First-principles data

Crystal	Space group	Case	experiment	Method	Remark	Result
tetragonal Nb5Ge3	-	under an applied pressure of 15 GPa	-	HSEsol	-	cell volume per atom 15.3 Å^3/atom
TaNbAs2	P3m1, No. 156	-	-	AM05	doubtful: it includes the strain energy of another functional's geometry	E_f 0.13 eV per atom
ZrTiO4	C2/m, No. 12	-	ZrTiO4 (alloy, Pbcn): formation enthalpy = -3.497 eV/atom (298 K, oxide-melt solution calorimetry)	MACE-MPA-0 (machine-learned potential)	-	E_f -3.33 eV per atom
V4Fe5Ga	P4/mmm, No. 123	-	-	PET-OMat-S (machine-learned potential)	-	G_VRH 66.12 GPa; isotropic Young's modulus in the Voigt–Reuss–Hill (VRH) scheme 177.0 GPa; stiffness matrix element C11 239.5 GPa; stiffness matrix element C12 158.3 GPa; stiffness matrix element C13 149.2 GPa; stiffness matrix element C33 249.4 GPa
C4H7I2NS2	Cc	at 10 GPa	-	rVV10	without LO-TO splitting	ω_max(Γ) 3197 cm⁻¹
Ta3VMoC5	Cm, No. 8	-	-	DFT (r2SCAN)	-	E_f -0.53 eV per atom
RuPt2CoGe2	P-6m2, No. 187	-	-	hybrid DFT (HSE06)	-	theoretical VBM–CBM gap 0.00 eV
Sc2InSbO6	R3, No. 146	-	-	SevenNet-0 (machine-learned potential)	-	compression modulus 117 GPa